First-principles data

* orthorhombic Rh₂TaSbO₈ (space group Imm2, orthorhombic), gap: HSE06: the Bethe-Salpeter equation (on r2SCAN's bands) binding energy of the lowest singlet exciton by the Bethe-Salpeter equation 0.205 eV, separation of the lowest singlet from the first that isn't dark 35 meV
* Cs2HgTa2O7 (space group Imm2): r²SCAN energy of formation -2.3 eV/atom
* tetragonal Ba₃Ru₂As₂F₄ (space group I4/mmm, tetragonal): r²SCAN energy of formation -2.7 eV/atom
* RbAuS (space group Pmma): HSE calculated band gap 2.3 eV
* orthorhombic Sc₃AlO₆ (space group Cmc2₁, orthorhombic): GGA-PBE energy of formation -3.3 eV/atom
* hexagonal Zr₂FeCo₃ (space group P6₃/mmc, hexagonal): GGA-PBE net moment 0.0 μB/atom
* tetragonal La₂HfN₂S₂ (space group I4/mmm, tetragonal): GGA-PBE density 6.82 g/cm³, energy above competing phases 12 meV/atom, cohesive energy 6.39 eV/atom
* rhombohedral Na₃Cr₄F₁₂ (space group R-3, rhombohedral): r2SCAN+U largest atomic moment 3.12 μB, magnetisation 0.71 T, lead of parallel spins over the best other order 7 meV per magnetic atom
* orthorhombic LiPO₃ (space group Aem2, orthorhombic): r²SCAN electronic permittivity by r2SCAN 2.29
* tetragonal TlBiF₄ (space group P4/mmm, tetragonal): r²SCAN net moment 0.0 μB/atom
* cubic LaN (space group Fm-3m, cubic): PET-MAD, harmonic (on a structure that the potential relaxed and DFT didn't) lowest optical phonon at Γ (negative if imaginary) by a learned potential 149 cm⁻¹, highest phonon at Γ without the LO shift by a learned potential 149 cm⁻¹, lowest phonon among the waves that double the cell (negative if imaginary) by a learned potential 83 cm⁻¹, most imaginary phonon (negative, or 0 if there is none) by a learned potential 0 cm⁻¹, top of the phonon spectrum by a learned potential 467 cm⁻¹, mean phonon frequency by a learned potential 205 cm⁻¹
* Ba2SbBr (space group Fm-3m): HSEsol calculated least direct gap 1.83 eV, density 5.66 g/cm³, energy above competing phases 67 meV/atom
* Rh8Pd4Te5 (space group I4/m): r²SCAN volume 17 Å³/atom
* tetragonal MgHfN₂ (space group I4₁/amd, tetragonal): DD-r2SCANH with spin-orbit coupling calculated band gap 2.0 eV
* cubic NaTaO₃ (space group Im-3, cubic): r²SCAN density 7.09 g/cm³, cohesive energy 6.41 eV/atom; vs expt.: NaTaO3 (Pnma): density 7.127 g/cm³ (single crystal)
* tetragonal AcAg₂BS₄ (space group I-42m, tetragonal): GGA-PBE energy of formation -0.9 eV/atom
* monoclinic BiMnO₃ (space group C2/c, monoclinic): r2SCAN+U+rVV10 calculated least direct gap 0.24 eV; vs expt.: band gap 0.9 eV (monoclinic distorted perovskite, powder, soft X-ray emission and absorption)
* orthorhombic BiFeO₃ (space group Pcca, orthorhombic): r²SCAN density 7.27 g/cm³, energy above competing phases 3 meV/atom, cohesive energy 4.58 eV/atom; vs expt.: BiFeO3 (rhombohedral R3c): density 8.33 g/cm³ (powder, X-ray density, XRD Rietveld)
* triclinic PbZnInF₇ (space group P1, triclinic): HSE volume 14 Å³/atom
* monoclinic NaSbTeO₆ (space group P2₁, monoclinic): HSE calculated least direct gap 2.76 eV
* orthorhombic Nb₃Mn₂FeB₄ (space group Pmmn, orthorhombic), transition: Néel: PBE linear response Curie-Weiss temperature by linear response -1163 K, magnon bandwidth by linear response 326 meV, magnon speed by linear response 26.2 km/s
* MnTh3Sb2N3 (space group P4/nmm): r²SCAN density 8.64 g/cm³, energy above competing phases 5 meV/atom, cohesive energy 6.03 eV/atom, states at Fermi level 0.16 per eV per atom
* trirutile LiFe₂F₆ (space group P4₂nm, tetragonal): r2SCAN+U energy of formation -2.7 eV/atom
* trigonal Pb₃La₂Cl₁₂ (space group P-3, trigonal), no spin: r2SCAN+rVV10 shear modulus 18.8 GPa, Young's modulus 49.3 GPa